Computed values

Ta3TiC2Ge2 in P3m1 by DFT (LDA) -> density of states within about 0.2 eV of the Fermi level 0.433 states/eV per atom
C₆H₃I₃ in No. 19 by r2SCAN+D3(BJ) -> volume 18.7 Å³ per atom; vs expt.: volume 18.62 Å³/atom (161 K, diffraction)